Calculated properties

When Si₂C₃ (#44) (at 2 gigapascals) is calculated with r²SCAN+rVV10, the longest distance from C to its first shell of neighbours is 1.790 Å and the change in volume is -2.363 %.
When Ag₂SiTe₃ (#8) is calculated with WC, the computed band gap is 0.0 eV.
We ran PET-MAD-S 1.6 (machine-learned potential) on PdCu₄ (#84) (under biaxial strain of -1.2% in the (001) plane) and found that its energy relative to the unstrained cell is 1.401 meV/atom and its mean in-plane stress, positive in tension is -1.612 GPa.
When zinc selenate (#88) is calculated with DFT (PBEsol) (remark: doubtful: it relaxed to a cell whose proportions differ from the given one's by over 8%), the formation energy is -0.9 eV per atom. As measured, ZnSeO4 (phase not stated) has a formation enthalpy of -664.73 kJ/mol (298.15 K, solution calorimetry).
When C₃H₉In (#86) (at 1.5 gigapascals) is calculated with DFT-LDA, the volume is 8 Å³ per atom. Experiment gives C3H9In (P42/n) at ambient pressure a volume of 10.27 Å³/atom (100 K, diffraction).
When RePt₃ (#194) is calculated with optB88-vdW (remark: doubtful), the density of states within about 0.2 eV of the Fermi level is 0.944 states/eV per atom.
When Mo₃Co₂Ni (#187) (with the lattice vectors of Mo₃Ru₂Ni) is calculated with WC, the magnetic moment is 0.2 μB per atom.
We ran r2SCAN meta-GGA on Ba2TaTiO6 (P4/mmm) and found that its bulk modulus is 181 GPa.
When Cs₂Au₂HfSe₄ (#21) (with the lattice vectors of Cs₂Ag₂HfSe₄) is calculated with r2SCAN meta-GGA, the electron effective mass is 0.27 electron masses.
We ran HSE06 hybrid DFT on Pd₄Cu₃Sn₂ (#12) (under biaxial strain of -1% in the (100) plane) and found that its volume is 15 Å³ per atom.
When FeMn₂Pt₃ (#156) is calculated with DFT (PBEsol) (remark: not the ground state), the density of states within about 0.2 eV of the Fermi level is 1.058 states/eV per atom, the spin polarisation near the Fermi level is 11.97 % and the largest spin moment on one atom is 3.524 μB.
When Ta2Se3 (P21/m) is calculated with HSE06 hybrid DFT, the volume is 20 Å³ per atom.